Simulation summary

Crystal & Symmetry & Case & Theory & Remark & Result & expt. \\
\hline
NaCaLaBr₆ & P3, No. 143 & - & evGW@r2SCAN & - & calculated direct band gap 7.110 eV & - \\
TiSi & Cmcm, No. 63 & - & r²SCAN & - & vt (polycrystal) 4.769 km/s; Debye temperature from elastic constants 641.6 K & - \\
Ba₃Sc₂ZrS₉ & P3̄m1, No. 164 & - & HSE & - & calculated bandgap energy 0.00 eV & - \\
Pt₂AgAu₅ & I4/mmm, No. 139 & -2% uniaxial strain along [110] & r²SCAN & - & lowest optical phonon frequency at Γ (imaginary shown as negative) 52.22 cm-1 & - \\
NaSrLaBr₆ & P3, No. 143 & - & GW (G0W0@r2SCAN) & - & calculated bandgap energy 6.53 eV & - \\
Mg₂LaTaSe₆ & R3̄, No. 148 & - & r²SCAN & - & lowest optical phonon frequency at Γ (imaginary shown as negative) -38.38 cm-1 & - \\
Gd3ScC & Pm-3m & - & HSE & - & lowest optical phonon frequency at Γ (imaginary shown as negative) 75.78 cm-1 & - \\
Mn₈B₃C & P422, No. 89 & - & HSE & - & K0 381 GPa & - \\
Mo3Rh & Pm-3n & on the lattice of Nb3Rh & r²SCAN & - & DOS within ~0.2 eV of EF 1.412 states/eV per atom & - \\
Ir₃Zn & Cmmm, No. 65 & - & r²SCAN & - & electron-phonon resistivity at 300 K 15.7 μΩ-cm & - \\
ScBiSe₂Cl₂ & Cm, No. 8 & - & HSE06+D3(BJ) & - & E_form -1.45 eV atom⁻¹ & - \\
MgSn₂O₅ & Cmcm, No. 63 & - & HSE & - & calculated bandgap energy 3.61 eV & - \\
W₂Mo₂SiGe₇ & I4mm, No. 107 & - & PET-OMat-S (machine-learned potential) & - & vt (polycrystal) 3.584 km/s; Debye temperature from elastic constants 475.1 K & - \\
B₄P₂AsSb & R3m, No. 160 & - & r²SCAN & - & me* 0.30 m0 & - \\
MgScB4 & Pmma & 2 + 2 superlattice & GGA-PBEsol & - & dimensionless electron–phonon coupling λel-ph 0.232; electron mean free path at 300 K 19.53 nm & - \\
GeSiC & P3m1 & at 3 GPa & HSE12s+SOC & - & DOS within ~0.2 eV of EF 0.152 states/eV per atom & - \\
Ta₂RhRu & P4/mmm, No. 123 & on the lattice of Ta2RhCo & GGA-PBEsol & - & basal-plane ρλ 5.158 10⁻¹⁶ Ω m²; ρλ along the c-axis 7.790 10⁻¹⁶ Ω m² & - \\
Pb₂HfSe₄ & I4/mmm, No. 139 & - & r²SCAN & without LO-TO splitting & highest-frequency Γ mode without LO–TO splitting 241 cm-1 & - \\
Bi₄S₅Te & C2/m, No. 12 & - & GGA-PBEsol & doubtful & me* 0.13 m0 & - \\
Ti₂NbMoN₂ & Imm2, No. 44 & - & PET-OMAD-S (machine-learned potential) & - & K0 193 GPa & - \\
SrLaAg₂As₂ & P3̄m1, No. 164 & on the lattice of SrLaAg2Sb2 & HSE & without LO-TO splitting & highest-frequency Γ mode without LO–TO splitting 132 cm-1 & - \\
Mg₃SnO & Pm3̄m, No. 221 & on the lattice of Mg3GeO & WC & - & lowest optical phonon frequency at Γ (imaginary shown as negative) 185.2 cm-1 & - \\
tetragonal Mn₃Ga & - & - & PET-OMat-S (machine-learned potential) & without LO-TO splitting & highest-frequency Γ mode without LO–TO splitting 269 cm-1 & - \\
Sr2OI2 & Ibam & +1% biaxial strain in the (100) plane & GGA-PBEsol & - & volume 30.8 Å³/atom & unstrained Sr2OI2 (Ibam): volume 31.09 Å³/atom (173 K, diffraction) \\